First-principles data

| compound | space group | system | theory | remark | result | experiment |
|---|---|---|---|---|---|---|
| AgInSn | Cm | - | RPBE | - | theoretical band gap 0.00 eV | - |
| In2AlSb3 | C2221 | - | r2SCAN meta-GGA | - | energy relative to the I-4m2 order -5.714 meV/atom | - |
| bcc Nb | - | - | DFT (PBEsol) | - | density of states within about 0.2 eV of the Fermi level 1.551 states/eV per atom; mean Fermi velocity 5.510 10⁵ m/s | - |
| HfVRe | Imma | -1% uniaxial strain along [100] | optB88-vdW | - | density of states within about 0.2 eV of the Fermi level 0.525 states/eV per atom | - |
| SnPbGe2Se4 | Pm | - | rVV10 | - | shortest distance from Se to its first shell of neighbours 2.586 Å; longest distance from Se to its first shell of neighbours 3.537 Å | - |
| SiGeS2Se2 | - | free-standing 2D crystal | PBE+D3(BJ) | - | density of states within about 0.2 eV of the Fermi level 0.195 states/eV per atom | - |
| LaScO3 | P3m1 | - | r2SCAN meta-GGA | doubtful: it includes the strain energy of another functional's geometry | formation energy -3.65 eV per atom | - |
| MgHfO3 | P4mm | - | PBEsol+U | doubtful | hole mass (harmonic mean over directions) 1.779 m_e | - |
| In4Ga3AlN8 | Pm | +2% isotropic strain within the (001) plane | DFT (PBE) | - | theoretical smallest direct gap 0.503 eV | - |
| cubic perovskite CsCdF3 | - | -2% uniaxial deformation along [110] | DFT (PBEsol) | - | lowest optical phonon at the zone centre (negative if imaginary) 72.92 cm⁻¹ | - |
| LiSbS2 | I41/amd | - | DFT (PBEsol) | - | density 4.078 g/cm³; mean distance to the nearest neighbour 2.689 Å; lattice constant a 5.377 Å; lattice constant c 10.86 Å; shortest distance from Li to another atom 2.689 Å | - |
| TaTiWMo | Pmmn | -3% uniaxial deformation along [100] | r2SCAN meta-GGA | - | lattice constant a 3.117 Å; lattice constant b 4.617 Å; lattice constant c 9.027 Å; density 13.00 g/cm³; mean distance to the nearest neighbour 2.706 Å; shortest distance from Ta to its first shell of neighbours 2.729 Å | - |
| NiSb2 | Pnnm | -0.8% isotropic strain within the (010) plane | DFT (PBEsol) | - | volume 20.4 Å³ per atom | unstrained NiSb2 (Pnnm): volume = 19.00 Å³/atom (diffraction) |
| SnSb | P4/mmm | -0.75% uniaxial deformation along [110] | WC | - | volume 28.8 Å³ per atom | unstrained SnSb (Fm-3m): volume = 28.79 Å³/atom (diffraction) |
| HfGeSi | Fdd2 | - | PET-MAD-S 1.6 (machine-learned potential) | without LO-TO splitting | highest zone-center phonon 315 cm⁻¹ | - |
| HfZrS2Se2 | C2 | - | HSEsol | - | theoretical smallest direct gap 2.725 eV | - |
| 1T-HfS2 | P-3m1 | - | DFT-LDA | - | volume 20.6 Å³ per atom | - |
| NaCrO2 | C2/m | P = 4.5 GPa | DFT (PBE) | - | magnetic moment 0.00 μB per atom | - |
| matlockite-type BaFI | - | - | DFT (PBEsol) | - | lattice constant a 4.596 Å; lattice constant c 7.879 Å; density 5.652 g/cm³; mean distance to the nearest neighbour 2.957 Å; shortest distance from Ba to its first shell of neighbours 2.663 Å; longest distance from Ba to its first shell of neighbours 2.663 Å | a = 4.654 Å; BaFI (P4/nmm): density = 5.45 g/cm³ (Eu-doped) |
| InCu7O4 | C2/m | - | MACE-MPA-0 (machine-learned potential) | - | lowest optical phonon at the zone centre (negative if imaginary) 36.90 cm⁻¹ | - |
| rock-salt YN | Fm-3m | -1.6% biaxial strain in the (001) plane | PBE0 | - | theoretical band gap 1.74 eV | unstrained YN (Fm-3m): band gap = 1.5 eV |
| Al3NAs2 | I-4m2 | - | DFT (PBEsol) | - | formation energy -0.50 eV per atom | - |
| SrY | Cmmm | - | r2SCAN meta-GGA | - | volume 41.0 Å³ per atom | - |
| WC-type NbN | P-6m2 | - | LDA+SOC | - | density of states within about 0.2 eV of the Fermi level 0.121 states/eV per atom | - |